| crystal | space group | system | experiment | functional | remark | result |
|---|---|---|---|---|---|---|
| triclinic C₆H₈N₁₀O₁₀ | P1̄, no. 2 | - | - | r2SCAN+D3(BJ) | doubtful | direction-averaged hole mass mh (harmonic mean) 2.641 mₑ |
| triclinic Sb₄Ta₂O₁₁ | P1̄, no. 2 | - | - | r2SCAN | - | volume 14.7 Å3/atom |
| tetragonal Zn₂Rh₄TiGe | P4/mmm, no. 123 | +2% biaxial strain in the (001) plane, other dimensions held | - | r2SCAN+SOC | - | near-Fermi-level density of states (DOS, window half-width ≈ 0.2 eV) 0.325 states/eV per atom |
| monoclinic C₆Br₄S₄ | P2₁/c, no. 14 | - | - | r2SCAN+D3(BJ) | - | ρ 2.831 g/cm3; nearest-neighbor distance averaged over all atoms 1.606 Å; unit-cell edge length a 6.918 Å; unit-cell edge length b 5.979 Å; unit-cell parameter c 15.65 Å; lattice parameter β (conventional cell) 109.5 degrees |
| hexagonal GaInNb₄C₂ | P6̄m2, no. 187 | -2.4% biaxial strain in the (0001) plane | - | PBEsol | - | volume 14.4 Å3/atom |
| hexagonal GaB₂As₃ | P6₃mc, no. 186 | +0.5% biaxial strain in the (0001) plane | - | HSE06 | - | computed direct gap Eg,dir 0.888 eV |
| Nb2Os | P-3m1 | - | - | MACE-MPA-0 (machine-learned potential) | without LO-TO splitting | highest optical phonon frequency at Γ 240 cm-1 |
| trigonal Mn₂CaSb₂ | P3̄m1, no. 164 | - | ordered moment = 3.46 μB (for Mn, neutron diffraction) | r2SCAN | not the ground state | near-Fermi-level density of states (DOS, window half-width ≈ 0.2 eV) 0.679 states/eV per atom; spin polarisation of the electronic states near the Fermi level -30.42 %; highest spin moment of any atom 3.970 μ_B |
| orthorhombic Ti₃Nb₂ZrGe₂Si | Amm2, no. 38 | -1.2% biaxial strain in the (010) plane | - | rMS-RPBEl | - | near-Fermi-level density of states (DOS, window half-width ≈ 0.2 eV) 0.340 states/eV per atom |
| t-HfO₂ | - | - | HfO2 (phase not stated): smallest direct gap = 5.9 eV | HSE06 | - | computed direct gap Eg,dir 6.450 eV |
| rhombohedral Au₄CaSb₂ | R3̄m, no. 166 | - | - | PET-MAD-S 1.6 (machine-learned potential) | - | second-order elastic constant C11 112.0 GPa; second-order elastic constant C12 100.8 GPa; second-order elastic constant C13 48.65 GPa; second-order elastic constant C33 74.56 GPa; second-order elastic constant C44 6.41 GPa |
| Mg5Zr3 | I4/mmm | - | - | PBEsol | - | enthalpy of formation 0.09 eV atom⁻¹ |
| hexagonal FeSi₂ | P6/mmm, no. 191 | - | FeSi2 (β, orthorhombic, Cmce): band gap = 0.87 eV (298 K, direct) | HSE06 | - | computed energy gap 0.00 eV |
| orthorhombic Hf₄N | Cmce, no. 64 | at 10 GPa | - | AM05 | - | near-Fermi-level density of states (DOS, window half-width ≈ 0.2 eV) 0.592 states/eV per atom |
| monoclinic CsIBr | Cm, no. 8 | Cm order with 25% unlike pairs | - | HSE06 | - | volume 54.4 Å3/atom |
| tetragonal In₄NiPd | P4/mmm, no. 123 | on the lattice of PdAuIn4 | - | HSE06 | - | computed energy gap 0.00 eV |
| monoclinic NiCr₅Se₈ | P2/m, no. 10 | on the lattice of Cr5NiS8 | - | r2SCAN | doubtful | nearest-neighbor distance averaged over all atoms 2.423 Å; mean radius of the first coordination shell around the selenium site 2.462 Å |
| MoFeGa | Imm2 | spins parallel | - | HSE06 | doubtful: it relaxed to a cell whose proportions differ from the given one's by over 8% | near-Fermi-level density of states (DOS, window half-width ≈ 0.4 eV) 0.430 states/eV per atom; spin polarisation of the electronic states near the Fermi level -29.77 %; highest spin moment of any atom 3.074 μ_B |
| fluorite-type SiO₂ | - | - | SiO2 (quartz, P3121): refractive index = 1.55 (average index) | HSE06+BSE | - | refractive index n at 589 nm with electron-hole interaction 1.996 |
| tetragonal Ni₆CrAs | P4/mmm, no. 123 | - | - | PBEsol+DMFT | - | largest lasting magnetic moment of any d shell in the paramagnetic regime 2.921 μ_B; largest instantaneous d-shell magnetic moment 3.334 μ_B |
| C10H22 | P-1 | - | - | r2SCAN+D3(BJ) | doubtful | direction-averaged hole mass mh (harmonic mean) 2.725 mₑ |
| Ti2CoAl5 | C2/m | - | - | LDA (VWN) | - | near-Fermi-level density of states (DOS, window half-width ≈ 0.2 eV) 0.662 states/eV per atom |
| chalcopyrite AgInS2 | I-42d | +0.75% biaxial strain in the (001) plane | unstrained AgInS2 (I-42d): volume = 24.16 Å³/atom (diffraction) | HSE06 | - | volume 24.9 Å3/atom |
| MgZn4S4Te | Imm2 | - | - | r2SCAN | - | direction-averaged hole mass mh (harmonic mean) 0.539 mₑ |